Computed values

ThAu2Al2 [P4/nmm]; PET-OMat-S (machine-learned potential); shear modulus (Hill average): 48.98 GPa; Young's modulus (Hill average): 128.4 GPa; elastic constant C11: 174.6 GPa; elastic constant C12: 72.46 GPa; elastic constant C13: 89.16 GPa; elastic constant C33: 166.6 GPa
Al₂AsSb [R3m, rhombohedral]; PET-OMAD-S (machine-learned potential); shear modulus (Hill average): 31.19 GPa; Young's modulus (Hill average): 79.07 GPa; elastic constant C11: 102.5 GPa; elastic constant C12: 33.51 GPa; elastic constant C13: 31.56 GPa; elastic constant C33: 112.1 GPa
PtCu2O4 [I41/a]; PET-MAD-S 1.6 (machine-learned potential); shear modulus (Hill average): 46.34 GPa; Young's modulus (Hill average): 124.2 GPa; elastic constant C11: 246.8 GPa; elastic constant C12: 99.90 GPa; elastic constant C13: 65.02 GPa; elastic constant C33: 217.7 GPa
Ba2LaSbO6 [R-3]; DFT (PBE) (remark: doubtful); shear modulus (Hill average): 28.53 GPa; Young's modulus (Hill average): 79.06 GPa; elastic constant C11: 167.0 GPa; elastic constant C12: 106.5 GPa; elastic constant C44: 36.42 GPa
rock-salt InN [Fm3̄m, cubic]; DFT (PBE); shear modulus (Hill average): 94.82 GPa; Young's modulus (Hill average): 237.6 GPa; elastic constant C11: 250.9 GPa; elastic constant C12: 115.1 GPa; elastic constant C44: 118.6 GPa; Poisson's ratio (Hill average): 0.253
6H-ZnSe [P6₃mc, hexagonal], starting from the P63mc structure; DFT (PBEsol); shear modulus (Hill average): 28.76 GPa; Young's modulus (Hill average): 75.24 GPa; elastic constant C11: 106.8 GPa; elastic constant C12: 49.93 GPa; elastic constant C13: 38.42 GPa [experiment: ZnSe (F-43m): shear modulus = 29 GPa (polycrystal, 298 K), Young's modulus = 71 GPa (polycrystal)]
copper selenide CuSe₃ [P4/mmm, tetragonal]; PET-OMAD-S (machine-learned potential); shear modulus (Hill average): 12.24 GPa; Young's modulus (Hill average): 32.83 GPa; elastic constant C11: 148.1 GPa; elastic constant C12: 52.77 GPa; elastic constant C13: 0.36 GPa; elastic constant C33: 26.76 GPa
FeSi-type RuSi [P213]; MACE-MPA-0 (machine-learned potential); shear modulus (Hill average): 115.6 GPa; Young's modulus (Hill average): 289.6 GPa; elastic constant C11: 300.4 GPa; elastic constant C12: 142.5 GPa; elastic constant C44: 149.3 GPa
In₄PN₃ [P4̄3m, cubic]; PET-OMAD-S (machine-learned potential); shear modulus (Hill average): 38.64 GPa; Young's modulus (Hill average): 103.5 GPa; elastic constant C11: 141.2 GPa; elastic constant C12: 90.21 GPa; elastic constant C44: 51.06 GPa; Poisson's ratio (Hill average): 0.339
Sr-Pd-Zn compound Sr₂Pd₂Zn [C2/c, monoclinic]; MACE-MPA-0 (machine-learned potential); shear modulus (Hill average): 21.04 GPa; Young's modulus (Hill average): 54.29 GPa; Poisson's ratio (Hill average): 0.290; longitudinal speed of sound in a polycrystal: 3.416 km/s; transverse speed of sound in a polycrystal: 1.858 km/s; elastic Debye temperature: 211.9 K
W [Im-3m]; GFN1-xTB (tight binding); shear modulus (Hill average): 136.3 GPa; Young's modulus (Hill average): 352.7 GPa; elastic constant C11: 423.2 GPa; elastic constant C12: 216.0 GPa; elastic constant C44: 163.8 GPa; Poisson's ratio (Hill average): 0.294 [experiment: shear modulus = 161 GPa (polycrystal, 293 K), Young's modulus = 410 GPa (wire), C11 = 501 GPa (cubic, single crystal, 293 K), C12 = 204.6 GPa (single crystal, 298 K, ultrasonic pulse superposition), C44 = 151 GPa (bcc, single crystal, 298 K), Poisson's ratio = 0.27 (polycrystal, 298 K, typical value, isotropic)]
RuCo₃GeSi₃ [R3, rhombohedral]; PET-OMat-S (machine-learned potential); shear modulus (Hill average): 94.33 GPa; Young's modulus (Hill average): 243.9 GPa; elastic constant C11: 316.5 GPa; elastic constant C12: 129.6 GPa; elastic constant C13: 133.0 GPa; elastic constant C33: 344.7 GPa
Cr-Mn-Sn compound CrMn₂Sn [Fm3̄m, cubic]; PET-OMat-S (machine-learned potential); shear modulus (Hill average): 45.40 GPa; Young's modulus (Hill average): 98.86 GPa; elastic constant C11: 81.92 GPa; elastic constant C12: 19.15 GPa; elastic constant C44: 58.14 GPa; Poisson's ratio (Hill average): 0.089
indium yttrium aluminum nitride In₂YAlN₄ [P3m1, trigonal]; SevenNet-0 (machine-learned potential); shear modulus (Hill average): 41.27 GPa; Young's modulus (Hill average): 110.9 GPa; elastic constant C11: 180.6 GPa; elastic constant C12: 89.76 GPa; elastic constant C13: 82.03 GPa; elastic constant C33: 197.4 GPa
Co₂SeS [P6̄m2, hexagonal]; PET-OMat-S (machine-learned potential); shear modulus (Hill average): 34.04 GPa; Young's modulus (Hill average): 92.56 GPa; elastic constant C11: 171.9 GPa; elastic constant C12: 76.44 GPa; elastic constant C13: 79.74 GPa; elastic constant C33: 173.8 GPa
CaGa₂Si₂O₈ [P3̄c1, trigonal]; MACE-MPA-0 (machine-learned potential); shear modulus (Hill average): 40.51 GPa; Young's modulus (Hill average): 105.7 GPa; elastic constant C11: 162.2 GPa; elastic constant C12: 73.53 GPa; elastic constant C13: 50.13 GPa; elastic constant C33: 143.4 GPa
SiP [C2/m, monoclinic], lattice fixed to that of GeP; rVV10; shear modulus (Hill average): 26.05 GPa; Young's modulus (Hill average): 60.02 GPa
Mn2SnSi [P-6m2]; PET-OMat-S (machine-learned potential); shear modulus (Hill average): 75.07 GPa; Young's modulus (Hill average): 189.3 GPa; elastic constant C11: 248.4 GPa; elastic constant C12: 85.14 GPa; elastic constant C13: 72.10 GPa; elastic constant C33: 235.0 GPa
wurtzite CdTe; PET-MAD-S 1.6+D3(BJ) (machine-learned potential); shear modulus (Hill average): 12.85 GPa; Young's modulus (Hill average): 34.82 GPa; elastic constant C11: 58.42 GPa; elastic constant C12: 32.96 GPa; elastic constant C13: 27.52 GPa; elastic constant C33: 67.16 GPa [experiment: CdTe (F-43m): shear modulus = 13.9 GPa (polycrystal), Young's modulus = 37.3 GPa]
sodium mercury phosphide NaHgP [P6₃mc, hexagonal]; DFT (PBEsol); shear modulus (Hill average): 13.37 GPa; Young's modulus (Hill average): 35.36 GPa; elastic constant C11: 97.31 GPa; elastic constant C12: 47.85 GPa; elastic constant C13: 5.83 GPa; elastic constant C33: 37.68 GPa
KTi₂CP [P4mm, tetragonal]; MACE-MPA-0 (machine-learned potential); shear modulus (Hill average): 18.23 GPa; Young's modulus (Hill average): 48.61 GPa; elastic constant C11: 87.19 GPa; elastic constant C12: 66.57 GPa; elastic constant C13: 22.54 GPa; elastic constant C33: 63.80 GPa
In₃GaNAs₃ [Pm, monoclinic]; PET-OMAD-S (machine-learned potential); shear modulus (Hill average): 30.09 GPa; Young's modulus (Hill average): 78.48 GPa; Poisson's ratio (Hill average): 0.304; Vickers hardness (empirical estimate): 4.543 GPa; longitudinal speed of sound in a polycrystal: 4.277 km/s; transverse speed of sound in a polycrystal: 2.269 km/s
zinc-blende GeC [F-43m]; DFT-LDA; shear modulus (Hill average): 168.8 GPa; Young's modulus (Hill average): 394.1 GPa; elastic constant C11: 357.6 GPa; elastic constant C12: 117.2 GPa; elastic constant C44: 211.9 GPa; Poisson's ratio (Hill average): 0.167
SnSi2 [I-4m2]; GFN1-xTB (tight binding); shear modulus (Hill average): 29.48 GPa; Young's modulus (Hill average): 78.13 GPa; elastic constant C11: 118.8 GPa; elastic constant C12: 41.38 GPa; elastic constant C13: 60.80 GPa; elastic constant C33: 107.1 GPa
In3P2As [P3m1]; PET-OMAD-S (machine-learned potential); shear modulus (Hill average): 28.63 GPa; Young's modulus (Hill average): 74.28 GPa; elastic constant C11: 106.7 GPa; elastic constant C12: 42.48 GPa; elastic constant C13: 34.75 GPa; elastic constant C33: 112.7 GPa
thallium chloride TlCl [Cmcm, orthorhombic]; PET-MAD-S 1.6 (machine-learned potential); shear modulus (Hill average): 7.04 GPa; Young's modulus (Hill average): 18.73 GPa; energy relative to the CsCl type structure: 0.42 meV/atom; Poisson's ratio (Hill average): 0.330; longitudinal speed of sound in a polycrystal: 2.070 km/s; transverse speed of sound in a polycrystal: 1.043 km/s [experiment: TlCl (CsCl type, Pm-3m): shear modulus = 9.43 GPa (298 K, Hill average from single-crystal constants, ultrasonic pulse), Poisson's ratio = 0.324 (298 K, Hill average from single-crystal constants, ultrasonic pulse), transverse speed of sound = 1.159 km/s (298 K, Hill average from single-crystal constants, ultrasonic pulse); TlCl (Pm-3m): Young's modulus = 24 GPa, longitudinal speed of sound = 2.26 km/s (298 K)]
Ba-Pt-Cd compound BaPtCd [P6̄m2, hexagonal]; MACE-MPA-0 (machine-learned potential); shear modulus (Hill average): 12.50 GPa; Young's modulus (Hill average): 34.37 GPa; elastic constant C11: 73.21 GPa; elastic constant C12: 62.84 GPa; elastic constant C13: 25.59 GPa; elastic constant C33: 57.05 GPa
ScLu2AlO6 [R3]; SevenNet-0 (machine-learned potential); shear modulus (Hill average): 78.00 GPa; Young's modulus (Hill average): 201.2 GPa; elastic constant C11: 306.4 GPa; elastic constant C12: 147.6 GPa; elastic constant C13: 97.54 GPa; elastic constant C33: 195.5 GPa
lead tin oxide PbSn₃O₈ [Cmmm, orthorhombic]; DFT (PBE); shear modulus (Hill average): 71.73 GPa; Young's modulus (Hill average): 186.2 GPa
MgLiSn [F-43m]; PET-OMat-S (machine-learned potential); shear modulus (Hill average): 12.04 GPa; Young's modulus (Hill average): 33.06 GPa; elastic constant C11: 60.06 GPa; elastic constant C12: 34.86 GPa; elastic constant C44: 11.69 GPa; Poisson's ratio (Hill average): 0.373
γ-TiAl [P4/mmm, tetragonal]; EAM (force field); shear modulus (Hill average): 22.52 GPa; Young's modulus (Hill average): 61.02 GPa; elastic constant C11: 137.4 GPa; elastic constant C12: 42.43 GPa; elastic constant C13: 55.76 GPa; elastic constant C33: 72.69 GPa [experiment: TiAl (L1_0, P4/mmm): Young's modulus = 173 GPa (298 K); TiAl (γ, P4/mmm): shear modulus = 75.7 GPa (298 K)]
Sn3SiO8 [R-3]; DFT (PBEsol); shear modulus (Hill average): 116.8 GPa; Young's modulus (Hill average): 300.5 GPa; elastic constant C11: 417.3 GPa; elastic constant C12: 174.8 GPa; elastic constant C13: 117.5 GPa